Sr4In4AsP3 [Pm], on the lattice of Ba4In4AsP3; HSE06 hybrid DFT; calculated bandgap: 0.00 eV
Si1 Te1 [Cmc21], started as P21; M06; calculated bandgap: 1.56 eV; vs expt.: Si1 Te1 (amorphous): optical gap 1.24 eV (mobility edge to mobility edge transition, pump-probe reflectivity)
C3 Ti2 V2 [R3m], -1% biaxial strain in the (0001) plane; LAK; calculated bandgap: 0.00 eV
O3 Sn1 Sr1 [Imma], +1.2% uniaxial strain along [010]; DD-PBE0; calculated bandgap: 3.91 eV; vs expt.: unstrained O3 Sn1 Sr1 (Pnma): band gap 3.9 eV (powder, 295 K, UV-Vis-NIR reflectance)
In1 Pb1 Te2 [P4/mmm], on the lattice of InGeTe2; HSE06 hybrid DFT; calculated bandgap: 0.00 eV
CsAgBr2Cl [I4/mmm]; rSCAN; calculated bandgap: 0.00 eV
Be2 S7 Zn5 [R3m]; HISS; calculated bandgap: 4.35 eV
Ni7 Rh1 [Fm-3m], -0.8% biaxial strain in the (001) plane; DFT-LDA; calculated bandgap: 0.00 eV
Co2 Ge3 La2 Pb1 Si2 [Cm]; HSE06 hybrid DFT; calculated bandgap: 0.00 eV
Al1 In2 N3 [P3m1], +1.5% uniaxial strain along [0001]; HSE06@PBE; calculated bandgap: 1.20 eV
B3 N5 Sc2 [I-4m2]; r2SCAN meta-GGA; calculated bandgap: 0.37 eV
Cs1 Na2 O1 Se3 Ta1 [Cm], at 2 GPa; RS-DDH; calculated bandgap: 4.19 eV
C2H6Zn [P21/c], at 2 GPa; HLE17; calculated bandgap: 5.20 eV
La2Ni2O5 [C2/c], at 6 GPa; DFT (PBEsol); calculated bandgap: 0.00 eV
Co6 Mn5 Si1 [Immm]; r2SCAN meta-GGA; calculated bandgap: 0.00 eV
Ag1 Cu1 Rb2 Te2 [P-6m2]; PBEsol+D3(BJ)+SOC; calculated bandgap: 0.15 eV
ZrTa2SiC4 [P3m1]; HSE06 hybrid DFT; calculated bandgap: 0.00 eV
Cd1 Se1 Sn1 Te1 [P4/mmm], at 2 GPa; HSE06 hybrid DFT; calculated bandgap: 0.00 eV
Rn [Fm-3m]; HSE12+SOC; calculated bandgap: 5.20 eV
Be1 Cd5 S3 Te3 [Cm], -3.6% biaxial strain in the (001) plane, other dimensions held; r2SCAN meta-GGA; calculated bandgap: 1.32 eV
WC-type RuB, at 6 GPa; HSE12s; calculated bandgap: 0.00 eV
Cl6 Hg1 Mn1 Na2 [R3]; rMS-RPBEl; calculated bandgap: 1.27 eV
Al3 Co1 Ni1 [P3m1], on the lattice of Al3NiPt; HSE06 hybrid DFT; calculated bandgap: 0.00 eV
cadmium dolomite (MgCdC2O6), -4.5% uniaxial strain along [11-20], other dimensions held; HSE06 hybrid DFT; calculated bandgap: 5.89 eV
C4H16Cl6N2Pt [Immm], -2.4% uniaxial strain along [100]; HSE06+D3(BJ); calculated bandgap: 3.51 eV
Hf2 Rh1 [I4/mmm], on the lattice of Ti2Rh; rSCAN; calculated bandgap: 0.00 eV; vs expt.: unstrained Hf2 Rh1 (Ti2Ni type, Fd-3m): band gap 0 eV (a metal, no gap)
Al4CO4 [Cmc21], -0.5% uniaxial strain along [100]; r²SCANh; calculated bandgap: 5.07 eV
Al1 La3 O9 Y2 [P3m1], on the lattice of La3Y2ScO9; HSE06 hybrid DFT; calculated bandgap: 3.82 eV
Zr3Ga4 [Immm]; SG4; calculated bandgap: 0.00 eV
Cd1 In1 Li1 Se1 Te2 [P1], P1 order with 56% unlike pairs; r2SCAN meta-GGA; calculated bandgap: 1.32 eV
CrFCl2 [Immm], +2% biaxial strain in the (001) plane, other dimensions held; DD-r²SCANH; calculated bandgap: 4.20 eV
Al2 Pd5 U1 [I4/mmm], +2.25% biaxial strain in the (110) plane; r2SCAN meta-GGA; calculated bandgap: 0.00 eV